Compound & Symmetry & Method & Result & measured \\
\hline
CdIn₆Br₈ & R-3 & r²SCAN+rVV10 & electron density-of-states effective mass 0.49 mₑ; effective density of states at the conduction band edge at 300 K 8.5e+18 per cm³; splitting between the lowest and second-lowest conduction bands 0.76 eV; effective hole mass 2.1 mₑ; hole density-of-states effective mass 6.8 mₑ; VB effective density of states at 300 K 4.4e+20 per cm³ & - \\
C₃₀H₂₂ & P-1 & r²SCAN+rVV10 & average volume per atom 9.3 A^3/atom & volume 9.72 Å³/atom (100 K, diffraction) \\
Mg₃RhIn & Cmcm & r²SCAN & compression modulus 70 GPa & - \\
HfPtZn₂ & F-43m & r²SCAN & Hf–Pt nearest-neighbor distance 2.74 Å; Hf–Zn nearest-neighbor distance 2.74 Å; Pt–Zn nearest-neighbor distance 2.74 Å & - \\